Computed values

r²SCAN predicts that Ba₂BrH₃ (space group P-3m1, No. 164) (+1.5% [11-20]/[1-100] shear strain) has an ε(0) of 10.6.

MACE-MPA-0 (machine-learned potential) predicts that Heusler AlPd₂Zr (biaxially strained by +2% in the (001) plane) (remark: without LO-TO splitting) has a highest optical phonon frequency at Γ of 235 cm⁻¹.

HSE06+BSE gives AlInO₆SnSr (space group R3, No. 146) a refractive index at λ = 589 nm from the Bethe–Salpeter equation of 2.027.

Experiment gives V2O5 (Pmmn) a smallest direct gap of 2.3 eV (powder, diffuse reflectance). evGW0@r²SCAN gives α-V2O5 (space group Pmmn) a computed minimum vertical band gap of 4.386 eV.

PBEsol predicts that Bi₂CrInO₆ (space group R3, No. 146) has a Debye temperature (elastic) of 331.6 K.

rigid-ion Morse (force field) gives ordered Mg₀.₇₅Zn₀.₂₅O (space group P-6m2, No. 187) (+1% axial strain in the [11-20] direction) a volume per atom of 11.2 Å^3/atom.

r²SCAN predicts that Ra2ZrSnO6 (space group Fm-3m) (+1% biaxial strain in the (001) plane) has a minimum optical phonon frequency ω_min at the Γ point (imaginary modes negative) of 93.43 cm⁻¹, an average high-frequency dielectric constant of 4.389, a directionally averaged long-wavelength refractive index of 2.095 and an optical birefringence (extraordinary minus ordinary) of -0.001.

r²SCAN predicts that CaAg4P2 (space group Cmmm) (-1.6% biaxial strain in the (001) plane) has a longest Ag bond length in the first coordination shell of 2.935 angstrom and a strain component in the direction normal to (001) of 1.638 %.

r²SCAN gives Ag2ZnSiS2Se2 (space group Fmm2) (on the lattice of Ag2ZnGeS2Se2) (remark: without LO-TO splitting) a highest optical phonon frequency at Γ of 454 cm⁻¹.

r²SCAN gives Ge₂MoSi₂Ti (space group Amm2, No. 38) a volume per atom of 14.5 Å^3/atom.

v2-sregTM predicts that InPd₂Zr (space group P4/mmm, No. 123) has an electronic density of states near the Fermi level (within about 0.2 eV) of 0.600 states/eV per atom and an average Fermi velocity of 3.768 10⁵ m/s.

r²SCAN predicts that SrYIr4 (space group F-43m) has a bulk modulus B of 187 GPa.